Computed values

* face-centered cubic Pd: r²SCAN D(E) averaged from about 0.4 eV below to about 0.4 eV above EF 1.749 states/eV per atom
* PbLi2Na2Sb2, (10-11)-oriented slab, ca. 8 Å thick, in the ordered crystal's own setting: TM valence band maximum below the vacuum level 3.73 eV
* Pb2SnSSe2 [Imm2], (100) surface, 8.4 Å film: HSE mean nearest-neighbor separation 2.732 Å, distance between the top and bottom atomic planes of the slab 6.639 Å, shortest interatomic contact 2.597 Å
* TiPtS3Se [Cm]: vdW-DF3-opt1 calculated electronic band gap 0.19 eV
* Pt2Cu [Cmcm], (001) surface, 5.8 Å film: GGA-PBEsol D(E) averaged from about 0.2 eV below to about 0.2 eV above EF 1.257 states/eV per atom
* CoIr3 [Pmmm, no. 47], neutral missing Ir atom (next to 2 Co and 10 Ir), Ir-rich limit, 32-atom supercell: r²SCAN E_form 1.95 eV
* W2TaTi2N5 [P3m1, no. 156], C on the N site (next to 3 Ta and 3 Ti), substitution level 1/20: r²SCAN D(E) averaged from about 0.4 eV below to about 0.4 eV above EF 0.408 states/eV per atom
* Ga9AgY2 [P4/mmm, no. 123]: rMS-RPBEl D(E) averaged from about 0.4 eV below to about 0.4 eV above EF 0.306 states/eV per atom
* Ni3AgSn2Bi [Cm], (010) surface, 8.3 Å film: GGA-PBEsol work function 4.44 eV
* AlInMg [I4mm, no. 107], neutral missing In atom, 27-atom supercell, referenced to the pure elements: r²SCAN+D3(BJ) (remark: doubtful: it includes the strain energy of another functional's geometry) E_form 0.73 eV
* TiSnO3 [P-1, no. 2], Bi on the Sn site, substitution level 1/6: r²SCAN+rVV10 calculated widest DOS gap near the Fermi level EF 1.917 eV, calculated E_gap (HOMO-LUMO) 0.135 eV [measured: undoped TiSnO3 (R-3): band gap 1.82 eV (powder, diffuse reflectance)]
* Zr3Se4 [C2/m, no. 12]: vdW-DF3-opt2 D(E) averaged from about 0.2 eV below to about 0.2 eV above EF 0.585 states/eV per atom
* Nb4Ta4AsP7 [Cm, no. 8]: WC D(E) averaged from about 0.4 eV below to about 0.4 eV above EF 0.223 states/eV per atom
* NiO [R-3m, no. 166], Si on the O site, substitution level 1/32: HSE calculated widest DOS gap near the Fermi level EF 1.707 eV, calculated E_gap (HOMO-LUMO) 1.707 eV, total spin moment ms of the cell 0.000 μB, largest atomic spin magnetic moment 1.706 μB [measured: undoped NiO (R-3m): band gap 4.0 eV (powder, O K-edge x-ray emission and absorption)]
* Al2PN [Cm, no. 8], O on the P site (site 1 of 2), substitution level 1/9: r²SCAN total spin moment ms of the cell 0.989 μB, largest atomic spin magnetic moment 0.128 μB
* NaK4At5(11-20) surface [R-3m, no. 166], 7.5 Å thick film: HSE calculated electronic band gap 3.43 eV
* MoOCl4 [I4, no. 79], vanadium on the Mo site, substitution level 1/4: HSEsol calculated widest DOS gap near the Fermi level EF 1.998 eV, calculated E_gap (HOMO-LUMO) 1.998 eV, total spin moment ms of the cell 1 μB, largest atomic spin magnetic moment 0.429 μB
* Sn3Pb5S8 [Pmm2, no. 25], neutral Sn antisite on the Pb site (site 1 of 4), 32-atom supercell, referenced to the pure elements: r²SCAN E_form 0.55 eV
* Rb2CoNi2S4 [Fmmm], neutral Ni-on-Co antisite, 36-atom cell: r²SCAN total spin moment ms of the cell 3 μB, largest atomic spin magnetic moment 1.069 μB
* La2SeSTe4, neutral missing La atom (next to 4 S, 1 Se and 4 Te) in a sheet, 32-atom supercell, referenced to the pure elements: GGA-PBEsol (remark: doubtful) E_form 6.88 eV
* Mg2Hf2CuAgZn2 [P-4m2]: r²SCAN-L calculated electronic band gap 0.00 eV
* NbRb2O3F, (100)-oriented slab, ≈10 Å thick, Rb → Cs substitution at the outermost Rb sites: HSE valence band maximum below the vacuum level 4.48 eV
* AlWO4 [Cmmm, no. 65], Cd on the W site, substitution level 1/4: WC D(E) averaged from about 0.4 eV below to about 0.4 eV above EF 0.009 states/eV per atom
* BiSrBaSbO6 [R3, no. 146], La on the Ba site, substitution level 1/4: HSE calculated widest DOS gap near the Fermi level EF 2.824 eV, calculated E_gap (HOMO-LUMO) 0.000 eV
* AuYMg2(110) surface [Cmcm, no. 63], 12.1 Å thick film: GGA-PBEsol surface energy γ 1.17 J/m²
* Ga3AlMn3YO12 [R-3, no. 148]: r²SCAN (remark: not the ground state) total magnetic moment per atom 0.60 μB per atom
* Ag4In2B2PSe7 [P1], middle pair: GGA-PBEsol (remark: doubtful) binding energy Eb of the defect pair (negative for attraction) -0.155 eV
* SrAu2Cu [R-3m], (10-10) surface, 7.7 Å film: r²SCAN (remark: doubtful) D(E) averaged from about 0.2 eV below to about 0.2 eV above EF 0.292 states/eV per atom
* Ga2RhSc3 [P4/mmm, no. 123]: optB88-vdW D(E) averaged from about 0.2 eV below to about 0.2 eV above EF 0.527 states/eV per atom
* GaCs3F6(11-20) surface [R-3, no. 148], 13.4 Å thick film: optPBE-vdW calculated electronic band gap 4.73 eV
* PbSbO2I [Cmcm, no. 63]: DFT-LDA (remark: doubtful: it includes the strain energy of another functional's geometry) formation energy per atom -1.46 eV/atom
* SnZn4Au3Ba2 [C222, no. 21], Cu on the Zn site (site 2 of 3), substitution level 1/12: r²SCAN+rVV10 D(E) averaged from about 0.4 eV below to about 0.4 eV above EF 0.458 states/eV per atom